Calculated properties

With SevenNet-0 (machine-learned potential), we obtain for a neutral In-on-Ga antisite (In$_\text{Ga}$) in GaIn$_{2}$ScN$_{4}$ (P3m1) (32-atom cell, from the pure elements) a defect formation energy of 0.6 eV.

Calculations on a freestanding sheet of BAs (boron arsenide) (P6$_{3}$/mmc) (1 layer) with LDA yield a theoretical smallest direct gap of 0.723 eV. As measured, bulk BAs (zinc blende, F-43m) has a smallest direct gap of 4.12 eV (300 K, spectroscopic ellipsometry).